Cd2HgSeTe2 in No. 156 by PET-OMat-S (machine-learned potential) => energy of formation -0.38 eV per atom
Pd3In7 in No. 229, Pd-site Sb (SbPd), substituted fraction x = 1/12 by AM05 (remark: doubtful: it includes the strain energy of another functional's geometry) => substitution energy 2.40 eV
Sc2RuSn in No. 123 by DFT (LDA) (remark: doubtful) => density of states within about 0.2 eV of the Fermi level 0.349 states/eV per atom
ordered Y3Sc0.5Ga0.5N4 in No. 166 by DFT (r2SCAN) => lattice constant a 3.389 Å, lattice constant c 65.46 Å
Al2TeSe4 in I4/m, (101) surface, 9.7 Å film by DFT (r2SCAN) => surface energy 0.31 J/m²
Sc3Rh in No. 62 by PET-OMat-S (machine-learned potential) (remark: without LO-TO splitting) => top optical phonon 253 cm⁻¹
molybdenum borocarbide in No. 63 by hybrid DFT (HSE06) (remark: doubtful: it includes the strain energy of another functional's geometry) => energy of formation -0.29 eV per atom
BeSeO in No. 198 by MACE-MPA-0 (machine-learned potential) => highest zone-centre vibration of the computed cell 420.3 cm⁻¹
Ti3Pd in No. 223, Ti-site vanadium, substituted fraction x = 1/24 by BEEF-vdW => density of states within about 0.4 eV of the Fermi level 1.337 states/eV per atom
BaSrPtSi, (11-20)-oriented film, around 11 Å in thickness, indices relative to the ordered structure's axes, outermost Ba exchanged for La by DFT (r2SCAN) => density of states within about 0.2 eV of the Fermi level 0.770 states/eV per atom
NiAs-type molybdenum mononitride in No. 194 by DFT (r2SCAN) => volume 10.0 Å³ per atom [expt.: MoN (P63mc): volume 10.01 Å³/atom (diffraction)]
ordered Ga0.2Al0.8As0.4Sb0.6 in No. 119, Ga-site Ge (GeGa), substituted fraction x = 1/5 by DFT (PBEsol) => substitution energy 1.22 eV
Ca5Ag in P4/mmm, (110) surface, 10.6 Å film by DFT (LDA) (remark: doubtful: it includes the strain energy of another functional's geometry) => surface energy 0.73 J/m²
Sc5Co4Sn (110) in No. 123, film thickness 8.7 Å by DFT (r2SCAN) (remark: doubtful) => largest spin moment on one atom 1.497 μB
HfSn2S4Se2 in No. 12 by rVV10 => bulk modulus 35 GPa
Ba2AuCu (010) in No. 38, film thickness 9.1 Å by DFT (PBEsol) => mean distance to the nearest neighbour 2.912 Å, distance between the film's outermost nuclei 6.915 Å, shortest distance between two atoms 2.621 Å